WAl2O6 [#162] / r2SCAN / E_f -2.8 eV/atom
VRbF6 [#148] / r2SCAN / E_f -3.1 eV/atom
Ge2O3(TeO3) [P31m] / r2SCAN / E_f -1.5 eV/atom
Zn6Ba5Li5K5Rb2GeF36 [#8] / r2SCAN / E_f -3.2 eV/atom
WTi3C4 [#221] / r2SCAN / E_f -0.8 eV/atom
La2N3 [#220] / r2SCAN / E_f -1.1 eV/atom
CrCo6IrAs24 [P-1] / r2SCAN / E_f -0.3 eV/atom
Ga7GeTcSi7O28 [P1] / r2SCAN / E_f -2.4 eV/atom
CoFe3 [#131] / r2SCAN / E_f -0.1 eV/atom
rock-salt MgSe / r2SCAN / E_f -1.5 eV/atom [measured: formation enthalpy -293 kJ/mol (powder, tabulated experimental enthalpy)]
Ag2CsI3 [#62] / PBE0 / E_f -0.9 eV/atom
Dy15SbO24 [R3] / r2SCAN / E_f -3.7 eV/atom
Ti33N40 [#2] / r2SCAN / E_f -1.8 eV/atom
Sr3SbBr3 [#51] / r2SCAN / E_f -2.0 eV/atom
Zn3Co4N5 [I-4m2] / r2SCAN / E_f 0.3 eV/atom
Pd6Au3In [R-3m] / r2SCAN / E_f -0.2 eV/atom